DFT results

| compound | symmetry | system | observed | method | result |
|---|---|---|---|---|---|
| C10H12O8 | P-1, No. 2 | P = 4.5 GPa | - | MGGAC | harmonic mean of the directional hole effective masses 3.531 mₑ |
| C8H6S2 | P21/c, No. 14 | +0.75% uniaxial deformation along [001] | unstrained C8H6S2 (P21/c): volume 11.96 Å³/atom (173 K, diffraction) | rVV10 | average volume per atom 11.5 Å^3/atom |
| NbNO5 | P4/nmm, No. 129 | - | - | MS1 | ΔEf -1.09 eV atom⁻¹ |
| La6Co2Pd | P-31m, No. 162 | P-31m site ordering, fraction of unlike pairs = 33% | - | r²SCAN | ΔEf -0.12 eV atom⁻¹ |